Computed values

Q: What does optB86b-vdW+SOC give for cubic Laves phase PuPt2 (remark: doubtful: the average over energy may be far from the value at the Fermi level itself, and can even change the other way)?
A: The D(E) averaged from about 0.2 eV below to about 0.2 eV above E_F is 2.265 states/eV per atom.

Q: What does DFT (r2SCAN) give for ScSiO (space group R-3m)?
A: The direction-averaged hole mass m_h (harmonic mean) is 0.864 m0.

Q: What does DFT (r2SCAN) give for In2BAl2N5 (space group I-4m2)?
A: The cell volume per atom is 11.3 Å³/atom.

Q: What does HSEsol give for LuFeNO (space group P4/mmm)?
A: The elastic tensor component C44 is 69.51 GPa, the largest local spin magnetic moment μ_spin is 3.537 μB, the Hill-averaged Poisson ratio is 0.274, the polycrystalline longitudinal sound velocity is 5.857 km s⁻¹, the speed of sound (shear waves, polycrystal) is 3.266 km s⁻¹ and the θ_D^el is 475.9 K.

Task: estimate the SOGGA result for NiPtAgCuGa4 (space group Pmm2) (on the lattice of NiPtAgCuAl4).
Answer: D(E) averaged from about 0.2 eV below to about 0.2 eV above E_F 0.318 states/eV per atom

Q: What does r2SCAN+D3(BJ) give for C10H16N4O4 (space group P2_1/c) (external pressure of 3 GPa)?
A: The cell volume per atom is 8.1 Å³/atom.
Experimentally, C10H16N4O4 (P21/c) at ambient pressure has a volume of 9.47 Å³/atom (100 K, diffraction).

Q: What does SCAN+rVV10 give for rhenium hexafluoride (ReF6) (space group R-3)?
A: The largest local spin magnetic moment μ_spin is 0.781 μB.

Task: estimate the DFT (PBEsol) result for ScZr3Co8 intermetallic (space group R3m).
Answer: calculated band gap 0.00 eV

Q: What does MACE-MPA-0 (machine-learned potential) give for Ni2AgIn2 intermetallic (space group P3m1)?
A: The lowest zone-centre optic mode frequency (negative when imaginary) is 83.97 cm⁻¹.

Q: What does DFT (r2SCAN) give for Lu6Cu2ZnAg3 intermetallic (space group I4mm)?
A: The formation energy is -0.32 eV per atom.

Task: estimate the PET-OMAD-S+D3(BJ) (machine-learned potential) result for beryllium mercury selenide (Be2HgSe3) (space group Cc).
Answer: bulk modulus B 70 GPa

Q: What does r2SCAN+rVV10 give for cadmium tin magnesium oxide (CdSnMg2O4) (space group Pmm2)?
A: The cell volume per atom is 15.9 Å³/atom.

Task: estimate the HSE06+D3(BJ) result for C4H6 (space group C2/m).
Answer: electron effective mass m* 0.66 m0

Task: estimate the DFT (r2SCAN) result for indium gallium arsenide (In3Ga5As8) (space group R3m) (R3m ordered phase, 12% dissimilar pairs).
Answer: mass per unit volume 5.390 g/cm3, average nearest-neighbor distance 2.498 angstrom, unit cell dimension a 4.124 angstrom and c 81.12 angstrom

Q: What does DFT (r2SCAN) give for dimanganese phosphide (Mn2P) (space group P6_3/mmc)?
A: The mass per unit volume is 6.936 g/cm3, the average nearest-neighbor distance is 2.191 angstrom, the unit cell dimension a is 2.838 angstrom, the c is 9.669 angstrom and the mean distance between the phosphorus site and the 6 closest atoms is 2.191 angstrom.
In the lab, Mn2P (phase not stated) shows a density of 6.32 g/cm³ (hexagonal).

Task: estimate the mBJ result for NaYbO2 (space group R-3m).
Answer: electron effective mass m* 0.48 m0

Task: estimate the MACE-MPA-0 (machine-learned potential) result for tricobalt boride (Co3B) (space group I-42m).
Answer: Voigt–Reuss–Hill shear modulus 100.2 GPa, aggregate Young's modulus Y (VRH) 264.6 GPa, elastic tensor component C11 343.7 GPa, elastic tensor component C12 230.8 GPa, elastic tensor component C13 161.6 GPa and elastic tensor component C33 408.6 GPa
In experiments on Co3B (amorphous), the Young's modulus is 176.5 GPa (293 K).

Task: estimate the DFT (PBEsol) result for bismuth (Bi) (space group Pnma) (external pressure of 6 GPa) (remark: doubtful).
Answer: D(E) averaged from about 0.2 eV below to about 0.2 eV above E_F 0.488 states/eV per atom and ⟨v_F⟩ 11.60 10⁵ m/s

Q: What does DFT (r2SCAN) give for Cd2ZnS2Se (space group P3m1)?
A: The electron effective mass m* is 0.14 m0.

Q: What does DFT (r2SCAN) give for calcium gallium oxide (CaGa4O7) (space group C2/c)?
A: The unit cell dimension a is 13.15 angstrom, the unit-cell parameter b is 9.147 angstrom, the c is 5.636 angstrom, the mass per unit volume is 4.367 g/cm3, the average nearest-neighbor distance is 1.873 angstrom and the interaxial angle β in the conventional cell is 104.8 degrees.

Task: estimate the PET-OMat-S (machine-learned potential) result for Tl2GeBr3Cl2I (space group Cm) (remark: without LO-TO splitting).
Answer: highest Γ-point phonon frequency 267 cm⁻¹

Q: What does r2SCAN+D3(BJ) give for carbon dioxide (CO2) (space group R-3c) (external pressure of 4 GPa) (remark: without LO-TO splitting)?
A: The highest Γ-point phonon frequency is 2431 cm⁻¹.
When CO2 (alpha-CO2 (cubic), Pa-3) is measured, the highest zone-centre phonon is 2344 cm⁻¹ (film, 65 K, infrared transmission spectroscopy).

Task: estimate the DFT (PBEsol) result for cesium scandium chloride (Cs2ScCl5) (space group P4/mmm).
Answer: formation energy -2.18 eV per atom

Task: estimate the hybrid DFT (HSE06) result for yttrium scandium gallium nitride (YScGa2N4) (space group I-4m2).
Answer: calculated band gap 2.63 eV

Q: What does PET-MAD-S 1.6 (machine-learned potential) give for LaRhTl4Si2 (space group P4/mmm) (remark: doubtful: it relaxed to a cell whose proportions differ from the given one's by over 8%)?
A: The elastic tensor component C44 is 15.83 GPa and the Hill-averaged Poisson ratio is 0.362.

Task: estimate the DFT (r2SCAN) result for RbTaP2O8 (space group C2/m) (+0.5% uniaxial strain along [001]) (remark: doubtful).
Answer: direction-averaged hole mass m_h (harmonic mean) 3.596 m0

Q: What does SG4 give for zirconium gallium cadmium carbide (Zr4GaCdC2) (space group P-6m2)?
A: The D(E) averaged from about 0.2 eV below to about 0.2 eV above E_F is 0.557 states/eV per atom.

Q: What does MACE-MPA-0 (machine-learned potential) give for CaMg2CrSe4 (space group Fmmm) (remark: not the ground state)?
A: The cell volume per atom is 21.8 Å³/atom.

Q: What does DFT (r2SCAN) give for strontium lanthanum silver selenide (SrLaAgSe3) (space group C2/m) (-1.5% (010) biaxial strain)?
A: The cell volume per atom is 27.6 Å³/atom.

Q: What does SevenNet-0 (machine-learned potential) give for Co2Pt2Ni3Al7 intermetallic (space group P4/mmm) (-2% (001) biaxial strain)?
A: The strain energy E_s is 2.870 meV atom⁻¹ and the mean in-plane stress (negative in compression) is -1.883 GPa.

Q: What does hybrid DFT (HSE06) give for Mn4Ir3PtSn4 intermetallic (space group P-43m) (UUDD spin arrangement)?
A: The calculated band gap is 0.00 eV.

Q: What does MACE-MPA-0 (machine-learned potential) give for W2Ru3Ni intermetallic (space group Cm)?
A: The cell volume per atom is 14.3 Å³/atom.